DFT results

crystal	space group	system	functional	remark	result	experiment
NaZnHF2	Pmmm	-	GGA-PBEsol	-	calculated band gap 2.65 eV	-
MgCo7O8	P3m1	-	GGA-PBE	not the ground state	cell length a 3.238 angstrom; unit cell dimension c 20.86 angstrom; ρ_calc 4.951 g/cc; avg. NN distance rNN 1.967 angstrom; minimum distance from Co to its nearest neighbors 1.959 angstrom; maximum first-shell Co–neighbour separation r_max 2.000 angstrom	-
hexagonal diamond Si	P63/mmc	-	rSCAN	-	electron effective mass m* 0.27 m_e	Si (Fd-3m): electron mass 0.26 mₑ (a conductivity mass)
NiTe	-	ultrathin sheet, under an in-plane biaxial strain of +1.2%	PW91+SOC	-	calculated band gap 0.00 eV	-